Calculated properties

[r²SCAN] orthorhombic Ru2Ge (210) (Pnma, no. 62): γ_surf = 1.87 J m⁻²
[vdW-DF3-opt2] La2AsI2 (P-3m1): net spin moment = 0.00 μB per atom
[r²SCAN] C16 Zr2Ni (I4/mcm, no. 140), V_{Ni}×, Ni-rich limit: formation energy = 1.92 eV
[r²SCAN] hexagonal Hf2GaN (P63/mmc, no. 194), dilute-limit Pt incorporation: Pt solution enthalpy = -1.06 eV, solution energy of Pt referenced to its chemical potential at saturation = 0.86 eV, Pt solute misfit volume ΔV = 0.8 Å³
[r²SCAN] Ti3C2As (P63/mmc): elongation of the Wulff polyhedron = 1.01, flatness of the equilibrium crystal habit = 1, area fraction of the dominant facet family in the Wulff shape = 42.7 %, mean specific surface energy of the Wulff polyhedron = 1.80 J m⁻², E_f of a 5 nm nanoparticle = -0.831 eV per atom, Wulff crystal sphericity = 0.91
[HSE] monoclinic Ca3Ag2Cl8 (C2/m, no. 12): calculated VBM–CBM gap = 4.87 eV
[r²SCAN] orthorhombic NdMg5Ni (130) (Cmcm, no. 63), non-spin-polarized: electron work function = 3.46 eV
[r²SCAN] orthorhombic LaSBr (lanthanum sulfide bromide) (Pbca, no. 61), (010)-oriented surface: ionization energy = 6.53 eV
[r²SCAN] Hg8Cd7PtO16 (C2/m), (130) surface (remark: may be polar): γ_surf = 0.58 J m⁻²
[r2SCAN0] monoclinic K4Nb2O7 (C2/m, no. 12): calculated minimum direct band gap = 6.65 eV, calculated Eg^SOC = 6.65 eV, density = 3.01 g/cm³, energy relative to competing phases = 57 meV atom⁻¹
[HSE] rhombohedral NaSbTe2 (R-3m, no. 166): calculated minimum direct band gap = 1.45 eV, calculated Eg^SOC = 0.97 eV; vs observed: NaSbTe2 (alloy, Fm-3m): band gap 0.47 eV
[r²SCAN] tetragonal Pt3CuZn4 (101) (I4/mmm, no. 139): γ_surf = 1.62 J m⁻²
[r²SCAN] hexagonal Ti2IrGa3 (10-13) (P63/mmc, no. 194): electron work function = 4.15 eV
[r²SCAN] CuSbSe (Pmn21), (100) surface (remark: perhaps lowered by a distortion): γ_surf = 0.36 J m⁻²
[r²SCAN] orthorhombic HfMnSi (101) (Pnma, no. 62): γ_surf = 2.37 J m⁻²
[HSE] xenotime-type lutetium phosphate: calculated VBM–CBM gap = 8.10 eV; vs observed: band gap 8.27 eV (approximate)
[r²SCAN] MoPt2 (Immm), (013) surface: electron work function = 5.06 eV
[r²SCAN] orthorhombic MnRhGe (Ima2, no. 46): average vacancy-set energy = 1.07 eV
[r²SCAN] trigonal Mn2Pd7Sn3 (01-12) (P-3m1, no. 164): γ_surf = 1.28 J m⁻²
[r²SCAN] rhombohedral Y4Ti3O12 (R-3, no. 148): modulus of rigidity (G) = 92 GPa, elastic modulus = 236 GPa
[r²SCAN] orthorhombic Mg3Hf2Ni2 (Cmmm, no. 65): ΔHf = -0.26 eV per atom
[GGA-PBEsol] tetragonal Zr3Si (111) (P42/n, no. 86): γ_surf = 2.04 J m⁻²
[r²SCAN] hexagonal Nb2GeN (10-10) (P63/mmc, no. 194): γ_surf = 1.51 J m⁻²
[r²SCAN] Mg8PdPt2 (Immm), (110) surface: electron work function = 3.38 eV
[r²SCAN] triclinic Pd72Si23As (P1, no. 1): density = 9.96 g/cm³, energy relative to competing phases = 0 meV atom⁻¹, atomisation energy per atom = 4.82 eV per atom, DOS(EF) = 0.23 per eV per atom
[r2SCAN+rVV10] rhombohedral K4ZnAs2 (R-3m, no. 166): elongation of the Wulff polyhedron = 1, flatness of the equilibrium crystal habit = 1.13, area fraction of the dominant facet family in the Wulff shape = 64 %, mean specific surface energy of the Wulff polyhedron = 0.25 J m⁻², E_f of a 5 nm nanoparticle = -0.491 eV per atom, Wulff crystal sphericity = 0.84
[r2SCAN+rVV10] tetragonal Ga2GeTe (102) (I-42d, no. 122): γ_surf = 0.76 J m⁻²
[HSE] orthorhombic Ba2WO5 (Pnma, no. 62): calculated minimum direct band gap = 4.42 eV, calculated Eg^SOC = 4.33 eV, density = 7.28 g/cm³, energy relative to competing phases = -21 meV atom⁻¹; vs observed: band gap 3.9 eV (powder, UV-vis diffuse reflectance)
[r2SCAN+rVV10] K2AgVS4 (Fddd): net spin moment = 0.00 μB per atom
[derived from HSE06, and from the study of self-trapping (r2SCAN, with the carrier's self-interaction removed), with any spin-orbit correction] triclinic KGaSi2S6 (P1, no. 1): calculated conduction band minimum relative to the small hole polaron level, with any spin-orbit correction to Eg = 3.20 eV
[r2SCAN+rVV10] RhPd2Bi (Pmma): ΔHf = -0.15 eV per atom
[r²SCAN] tetragonal ordered ZnTe0.2Se0.8 (I-4m2, no. 119): ΔHf = -0.78 eV per atom